Computed values

Compound & Space group & System & experiment & Method & Remark & Theoretical minimum direct energy gap [eV] \\
\hline
orthorhombic ordered InSe0.125S0.125Te0.75 & Cmm2 & - & - & PW91 & doubtful: the gap is so narrow that the bands may be crossed or inverted & 0.046 \\
monoclinic GaAl2P3 & Cm & under uniaxial strain of +4.5% in the [001] direction & - & revPBE & - & 1.779 \\
LiLa2TaO6 & P21/c & - & - & GGA-PBEsol & - & 3.955 \\
MgAl2O4 spinel & Fd-3m & - & - & r²SCAN & - & 6.240 \\
wurtzite CdO & P6_3mc & - & CdO (Fm-3m): smallest direct gap = 2.28 eV (100 K, thermoreflectance) & HSE & - & 1.118 \\
calcite-type ZnCO3 & - & under uniaxial strain of -1.2% in the [0001] direction & - & HSE06@PBE & - & 6.887 \\
monoclinic YLuSi2O7 & C2 & -0.75% (001) biaxial strain & - & PBE0@PBE & - & 7.490 \\
trigonal Ga3ScAl2N6 & P31m & +0.5% (0001) biaxial strain & - & SCAN & - & 3.058 \\
layered hexagonal AlN & - & initial space group P63/mmc & AlN (F-43m): smallest direct gap = 5.93 eV (film, spectroscopic ellipsometry) & PBE+D3(BJ) & - & 3.278 \\
tetragonal KBiSn2O6 & P4/mmm & - & - & HSE03 & - & 4.152 \\
orthorhombic PbSnO2 & Cmc2_1 & - & - & r²SCAN+rVV10 & - & 1.947 \\
hexagonal Hg3AsSe4I & P6_3mc & at 3 GPa & - & HSE06@PBE & - & 2.102 \\
hexagonal NaBeSb & P6_3/mmc & -0.8% (0001) biaxial strain & - & HSE06@PBE & - & 2.172 \\
tetragonal ordered Ge0.75Si0.25 & P-4m2 & - & - & HSE06@PBE & - & 1.191 \\
tetragonal Pb2SnTiO6 & P4mm & at 3 GPa & - & LDA & - & 1.993 \\
rhombohedral ordered In0.8Ga0.2N & R-3m & - & In0.8Ga0.2N (alloy, P63mc): band gap = 0.98 eV (film, 10 K, photoluminescence) & GGA-PBEsol & - & 0.294 \\
MgZnTe2 & P3m1 & -0.8% biaxial strain in the (0001) plane & - & GGA-PBE & - & 1.391 \\
monoclinic ordered Cd0.5Zn0.5Ga2O4 & C2/m & -0.5% (001) biaxial strain & - & HSE06@PBE & - & 2.356 \\
ZrS2 & - & two-dimensional (2D) nanosheet, uniaxially strained by -0.75% along a shortest lattice vector & - & PBE0@PBE & - & 3.477 \\
monoclinic ordered AlP0.75As0.25 & Cm & +3.6% (001) biaxial strain & - & PBE0@PBE & - & 2.770 \\
cubic TiPtGe & F-43m & at the lattice parameters of HfPtGe & - & HSEsol & - & 2.323 \\
orthorhombic ZrSiO4 & Cmmm & - & - & LDA & - & 1.083 \\
NaBiSe2 & R-3m & - & - & PBE0@PBE & - & 2.423 \\
rhombohedral ordered In0.5GaAl0.5O3 & R3 & - & - & GW (G0W0@PBE) & - & 4.561 \\